Simulation summary

1. Sr4Mn3O10 in Cmce: r²SCAN+U calculated energy band gap 2.6 eV
2. Rb3Na(BO3)2 in P-3m1: HSE06 calculated energy band gap 1.9 eV
3. CsRb₂PdCl₅ in No. 127: r²SCAN+rVV10 calculated energy band gap 2.1 eV
4. Cs₄NpO₅ in No. 79: HSE06 calculated energy band gap 3.6 eV
5. Ag2CuBr4 in I-42m: r²SCAN+rVV10 calculated energy band gap 0.3 eV
6. LiCuVO4 in Imma: r2SCAN calculated energy band gap 1.1 eV [observed: optical gap = 2.15 eV (single crystal, along b, ellipsometry on cooling)]
7. Li₂CuBr₃ in No. 44: r2SCAN calculated energy band gap 2.5 eV
8. KGeSb in No. 160: HSE06 calculated energy band gap 0.9 eV
9. Ag₂MgSiSe₃S in No. 8: GW (G0W0 from r²SCAN) calculated energy band gap 2.2 eV
10. YPu₃N₄ in No. 65: HSE06 calculated energy band gap 0.0 eV
11. MgFe2NbO6 in P1: r²SCAN+U calculated energy band gap 1.4 eV
12. BaCdPuO₅ in No. 15: HSE06 calculated energy band gap 2.5 eV
13. Ca₄NiAu in No. 15: r2SCAN calculated energy band gap 0.0 eV
14. Al₂GeS₄ in No. 66: HSE06 calculated energy band gap 2.9 eV
15. SiP in No. 12: HSE06 calculated energy band gap 1.6 eV [observed: SiP (Cmc21): band gap = 1.71 eV]
16. SrAlSbO₅ in No. 15: HSE06 calculated energy band gap 4.7 eV
17. Y5AgGa2 in I4/mcm: r2SCAN calculated energy band gap 0.0 eV
18. CeFe₂TiO₆ in No. 14: r²SCAN+U calculated energy band gap 1.0 eV
19. RbCuPu₂S₄ in No. 63: HSE06 calculated energy band gap 1.5 eV
20. NiSnPoO in No. 129: r²SCAN+rVV10 calculated energy band gap 0.0 eV
21. (NH4)4(HTeOF3)(HTeSO5F3)(SO4) in P1: HSE06 calculated energy band gap 6.1 eV
22. YAuSnS₃ in No. 62: r2SCAN calculated energy band gap 1.1 eV
23. VWP2 in P-3m1: r2SCAN calculated energy band gap 0.0 eV
24. TlS₃Br in No. 2: r²SCAN+rVV10 calculated energy band gap 1.8 eV